Simulation summary

Task: estimate the r²SCAN+D3(BJ) result for Li2S3 (space group Cmc21) (remark: doubtful: it includes the strain energy of another functional's geometry).
Answer: E_f -0.89 eV/atom

Q: What does DFT (PBEsol) give for Co2ZrWO8 (space group Amm2) (remark: not the ground state; doubtful: it includes the strain energy of another functional's geometry)?
A: The E_f is -1.68 eV/atom.

Q: What does PET-OMat-S (machine-learned potential) give for PtNi3Si8 (space group Cmmm)?
A: The E_f is -0.35 eV/atom.

Task: estimate the MACE-MPA-0 (machine-learned potential) result for Nb2AlC MAX phase (space group P63/mmc).
Answer: E_f -0.57 eV/atom

Task: estimate the DFT (PBE) result for InGa3Al2N6 (space group Cm) (remark: doubtful: it includes the strain energy of another functional's geometry).
Answer: E_f -0.65 eV/atom

Q: What does SCAN give for Co3Pd3Sb2 (space group P4mm) (remark: doubtful: it includes the strain energy of another functional's geometry)?
A: The E_f is -0.07 eV/atom.

Task: estimate the PBE+U result for KNiVO4 (space group R-3).
Answer: E_f -2.10 eV/atom

Task: estimate the DFT (LDA) result for Mg3Zn2S5 (space group I4/mmm).
Answer: E_f -1.26 eV/atom

Task: estimate the DFT (LDA) result for NbO2 (space group I41/amd).
Answer: E_f -2.96 eV/atom
Experimentally, NbO2 (I41/a) has a formation enthalpy of -796 kJ/mol (298 K, thermochemical tables).

Q: What does SCAN give for Pt2Ru2GeSi3 (space group Pm) (remark: doubtful: it includes the strain energy of another functional's geometry)?
A: The E_f is -0.69 eV/atom.

Q: What does DFT (PBEsol) give for MoSiC2 (space group P-4m2)?
A: The E_f is 0.41 eV/atom.

Task: estimate the DFT (PBE) result for ScInN2 (space group C2/m) (remark: doubtful: it includes the strain energy of another functional's geometry).
Answer: E_f -0.73 eV/atom